According to GW (G₀W₀@r²SCAN), HgZnTe2 (space group P-4m2) (+3% biaxial strain in the (001) plane) has a calculated minimum direct energy gap of 0.781 eV.

At the B1WC level, Rb2SCl6 (space group Fm-3m) shows a calculated minimum direct energy gap of 3.269 eV.

According to DFT (PBEsol), YSc4GaN6 (space group P-3m1) (on the lattice of YSc4InN6) has a calculated minimum direct energy gap of 1.069 eV.

At the hybrid DFT (HSE06) level, In2Ga3AlAs6 (space group P-4m2) shows a calculated minimum direct energy gap of 1.031 eV.

At the r²SCAN+D3(BJ) level, AuCN (space group P6mm) shows a calculated minimum direct energy gap of 1.570 eV.

According to HISS, BiP3S2Te4 (space group R3m) has a calculated minimum direct energy gap of 0.370 eV.

At the WC level, ordered Mg0.5Zn0.5I (space group P6_3/mmc) shows a calculated minimum direct energy gap of 2.453 eV.

According to hybrid DFT (HSE06), GeP (space group P-3m1) has a calculated minimum direct energy gap of 1.257 eV. Experiment gives GeP (C2/m) a band gap of 0.9 eV.

At the LDA (VWN) level, ordered Al0.4In0.4Ga0.2N (space group R-3m) shows a calculated minimum direct energy gap of 1.771 eV.

According to HSE06+D3, SiI4 (space group I-42m) has a calculated minimum direct energy gap of 3.843 eV.

According to SOGGA11-X, ZnPbSn2P3Sb (space group P1) (-1% biaxial strain in the (100) plane) has a calculated minimum direct energy gap of 2.508 eV.

At the DD-r²SCANH level, CsNbOBrCl3 (space group P1) (on the lattice of CsVOBrCl3) shows a calculated minimum direct energy gap of 4.756 eV.